Calculated properties

According to PBEsol, Cu2HgSiSeS2Te in Cm (-1% uniaxial strain along [100]) (remark: without LO-TO splitting) has a highest Γ-point phonon frequency of 444 1/cm.

At the r2SCAN level, rhombohedral Ba<sub>2</sub>MgN<sub>6</sub>C<sub>6</sub>O<sub>6</sub> in R-3, No. 148 (remark: without LO-TO splitting) shows a highest Γ-point phonon frequency of 1571 1/cm.

At the r2SCAN level, hexagonal gallium phosphide (+1.5% equibiaxial strain in (10-10), other strain components zero) (remark: without LO-TO splitting) shows a highest Γ-point phonon frequency of 358 1/cm. Experiment gives unstrained GaP (zinc blende, F-43m) a highest zone-centre phonon of 367 cm⁻¹ (Raman spectroscopy).

At the PET-OMAD-S (machine-learned potential) level, Nb2RuAl3 in R-3m (remark: without LO-TO splitting) shows a highest Γ-point phonon frequency of 519 1/cm.

At the PET-OMAD-S (machine-learned potential) level, orthorhombic Ag<sub>4</sub>Al in Immm, No. 71 (under an applied pressure of 10 GPa) (remark: without LO-TO splitting) shows a highest Γ-point phonon frequency of 257 1/cm.

According to HSE06, tetragonal SrMg<sub>2</sub>SnSi in I4mm, No. 107 (remark: without LO-TO splitting) has a highest Γ-point phonon frequency of 319 1/cm.

At the PBEsol level, orthorhombic Ni<sub>3</sub>PtAl<sub>4</sub> in Pmmm, No. 47 (at the lattice parameters of Ru<sub>3</sub>PtAl<sub>4</sub>) (remark: without LO-TO splitting) shows a highest Γ-point phonon frequency of 312 1/cm.

According to PET-OMat-S (machine-learned potential), tetragonal Cs<sub>2</sub>MnI<sub>5</sub>Br in I4mm, No. 107 (remark: without LO-TO splitting) has a highest Γ-point phonon frequency of 230 1/cm.

According to PET-OMat-S (machine-learned potential), Sc5Co4Ni in P4/mmm (remark: without LO-TO splitting) has a highest Γ-point phonon frequency of 305 1/cm.

According to r2SCAN, hexagonal NbTe (niobium monotelluride) in P6<sub>3</sub>/mmc, No. 194 (remark: without LO-TO splitting) has a highest Γ-point phonon frequency of 194 1/cm.

According to LC-ωPBE, tetragonal Cu<sub>2</sub>GaBS<sub>4</sub> in I-4, No. 82 (uniaxial strain ε = +1.5% along [100]) (remark: without LO-TO splitting) has a highest Γ-point phonon frequency of 703 1/cm.

According to PBEsol, orthorhombic HfSn<sub>2</sub> in Cmcm, No. 63 (-2.25% equibiaxial strain in (001), other strain components zero) (remark: without LO-TO splitting) has a highest Γ-point phonon frequency of 191 1/cm.

According to MACE-MPA-0 (machine-learned potential), orthorhombic Ti<sub>3</sub>Zn<sub>2</sub>In in Cmmm, No. 65 (remark: without LO-TO splitting) has a highest Γ-point phonon frequency of 232 1/cm.

At the PBEsol level, trigonal TaWMo<sub>2</sub>N<sub>4</sub> in P-3m1, No. 164 (remark: without LO-TO splitting) shows a highest Γ-point phonon frequency of 582 1/cm.

According to MACE-MPA-0 (machine-learned potential), trigonal ordered Hf<sub>1.5</sub>Zr<sub>0.5</sub>Al in P-3m1, No. 164 (remark: without LO-TO splitting) has a highest Γ-point phonon frequency of 301 1/cm.

According to PET-OMat-S (machine-learned potential), tetragonal VZnAl<sub>2</sub> in I-4m2, No. 119 (remark: without LO-TO splitting) has a highest Γ-point phonon frequency of 353 1/cm.

According to PET-OMat-S (machine-learned potential), cubic LaYCuZn in F-43m, No. 216 (remark: without LO-TO splitting) has a highest Γ-point phonon frequency of 131 1/cm.

According to r2SCAN, tetragonal Sr<sub>2</sub>MgCrO<sub>6</sub> in I4/m, No. 87 (remark: without LO-TO splitting) has a highest Γ-point phonon frequency of 790 1/cm.

At the HSE06 level, MgZr3N in Pm-3m (remark: without LO-TO splitting) shows a highest Γ-point phonon frequency of 537 1/cm.

At the r2SCAN level, cubic CsYbCl<sub>3</sub> (uniaxial strain ε = +0.8% along [110]) (remark: without LO-TO splitting) shows a highest Γ-point phonon frequency of 237 1/cm.

According to PBEsol, La2Ag3Ga in Cm (remark: without LO-TO splitting) has a highest Γ-point phonon frequency of 178 1/cm.

At the r2SCAN level, rhombohedral Ga<sub>4</sub>Al<sub>3</sub>As<sub>7</sub> in R3m, No. 160 (remark: without LO-TO splitting) shows a highest Γ-point phonon frequency of 386 1/cm.

At the PBEsol level, orthorhombic SnO<sub>2</sub> (tin dioxide) in Ama2, No. 40 (remark: without LO-TO splitting) shows a highest Γ-point phonon frequency of 806 1/cm. In experiments on SnO2 (rutile, P42/mnm), the highest zone-centre phonon is 782 cm⁻¹ (single crystal, B2g, Raman active).

At the PET-MAD-S 1.6 (machine-learned potential) level, RaAuSF in P4/nmm (remark: without LO-TO splitting) shows a highest Γ-point phonon frequency of 257 1/cm.